First-principles data

- antifluorite Li2Se in Fm-3m: HSE06@PBE calculated bandgap 3.79 eV
- GaB2N3 in P-6m2: r²SCAN+D3(BJ) calculated bandgap 0.00 eV
- tantalum tungsten chromium nitride TaWCrN$_3$ in P3m1: LDA (remark: doubtful: the result may owe much to the strain of another method's geometry) spin polarization near E$_F$ 68.43 %, largest on-site spin moment 1.373 Bohr magnetons
- aluminum gallium phosphide AlGaP$_2$ in P-4m2, -2.25% uniaxial strain parallel to [110]: PET-OMAD-S (machine-learned potential) cell volume per atom 20.1 Å³/atom
- Cd$_4$SSe$_2$Te in Cm: GGA-PBE lattice parameter a 14.57 angstrom, cell parameter along the b axis 4.401 angstrom, cell length c 7.612 angstrom, crystallographic density D$_x$ 5.303 g/cm^3, average nearest-neighbor distance ⟨d$_{NN}$⟩ 2.644 angstrom, interaxial angle β in the conventional cell 100.2 deg
- AlB2-type tungsten diboride: PET-OMat-S (machine-learned potential) cell volume per atom 8.9 Å³/atom [expt.: volume 8.03 Å³/atom (diffraction)]
- LiNbO3 in P4/mbm: PBE0@PBE calculated bandgap 4.29 eV [expt.: LiNbO3 (trigonal, R3c): band gap 4.2 eV (single crystal)]
- manganous sulfide in Fm-3m: LDA crystallographic density D$_x$ 5.230 g/cm^3, average nearest-neighbor distance ⟨d$_{NN}$⟩ 2.399 angstrom, lattice parameter a 4.798 angstrom, mean distance d$_{avg}$ of the 6 nearest atoms from the S site 2.399 angstrom [expt.: MnS (cubic): density 3.99 g/cm³ (298 K)]
- Mg2Hg4Se3Te3 in P3m1: GGA-PBEsol cell volume per atom 31.1 Å³/atom
- intermetallic ScNb$_3$ in P2/m, -2% uniaxial strain parallel to [100]: GGA-PBEsol cell volume per atom 18.3 Å³/atom
- SiGe in P21/m, +1% biaxial strain in the (001) plane: GFN1-xTB (tight binding) (remark: without LO-TO splitting) highest phonon wavenumber at q = 0 (without LO–TO splitting) 412 1/cm [expt.: Si0.5Ge0.5 (diamond-type random alloy, Fd-3m): highest zone-centre phonon 490 cm⁻¹ (film, 300 K, Raman scattering)]
- Ba3Ru2FeO9 in P63/mmc: PBE+U magnetic moment per atom 0.53 Bohr magnetons per atom
- HfNi2Sb in P63/mmc, +3% biaxial strain in the (11-20) plane: GGA-PBE strain component in the direction normal to (11-20) -3.019 %
- strontium hafnium oxide in R3m: WC cell volume per atom 13.8 Å³/atom
- In$_2$GaAsSb$_2$ in Imm2, (010) in-plane biaxial strain of +3.6%: r²SCAN maximum first-shell bond length around indium 2.867 angstrom, strain component in the direction normal to (010) -1.903 %
- magnesium germanium nitride in P3m1: GGA-PBEsol polycrystalline shear modulus in the Voigt-Reuss-Hill approximation 71.11 GPa, VRH Young's modulus 182.0 GPa, C$_{11}$ 250.6 GPa, C$_{12}$ 96.87 GPa, C$_{13}$ 66.77 GPa
- intermetallic PtCu$_2$Al$_3$ in P4/mmm, sheared by +2.25% between the [001] and [100] axes: r²SCAN calculated bandgap 0.00 eV
- elemental silicon-I: WC calculated smallest valence-to-conduction band gap at the same k-point 2.542 eV [expt.: smallest direct gap 3.4 eV (300 K)]
- hafnium zirconium molybdenum nitride Hf$_2$ZrMoN$_4$ in P4mm, under 6 GPa: r²SCAN dilatation ΔV/V -2.161 %
- Pb$_5$SSe$_2$Te$_2$ in R3m, (0001) in-plane biaxial strain of +2.4%: GFN1-xTB (tight binding) cell volume per atom 27.2 Å³/atom
- zirconium(IV) telluride in P-3m1, at the lattice parameters of PtTe$_2$: PBE+D3(BJ) average DOS within approximately ±0.2 eV of the Fermi level 0.515 states/eV per atom, average Fermi velocity 4.276 10⁵ m/s, C$_{11}$ 100.1 GPa, C$_{12}$ 81.55 GPa, C$_{13}$ 147.6 GPa, C$_{33}$ 179.6 GPa
- PbMoCSn in Pmm2: GGA-PBEsol cell volume per atom 20.9 Å³/atom
- In$_2$AsP in P3m1: GGA-PBEsol cell volume per atom 26.8 Å³/atom
- Nb2ZrN3 in P-3m1: GGA-PBE (remark: doubtful) cell length c 16.64 angstrom